Simulation summary

- Y2Ru2Al in No. 71: r²SCAN atomic volume 20.0 Å³ per atom
- BaYS2 in No. 194: r²SCAN atomic volume 25.9 Å³ per atom
- Cs2TeF6 in No. 159: HSE06 calculated E_g 5.92 eV
- tetragonal PbTiO3 in P4mm: r²SCAN atomic volume 13.2 Å³ per atom [measured: volume = 12.68 Å³/atom (298 K, diffraction)]
- CsPd3Hg5 in No. 191, (0001) surface: r²SCAN surface energy γ 0.35 J/m2
- cotunnite-type thorium dioxide: HSE06 calculated E_g 5.10 eV [measured: ThO2 (fluorite (cubic), Fm-3m): band gap = 5.4 eV (single crystal, spectroscopic ellipsometry)]
- rubidium germanium bromide (RbGeBr3) in No. 33, H in an interstitial position (H(i)): the study of a defect (r2SCAN+rVV10, against HSE06's band edges) formation energy of interstitial H⁺ with the Fermi level at the valence band maximum 1.26 eV
- YOs2SiC in Cmcm: r²SCAN ρ 11.17 g/cm^3, cohesive energy per atom 7.12 eV per atom, total DOS at the Fermi energy 0.41 per eV per atom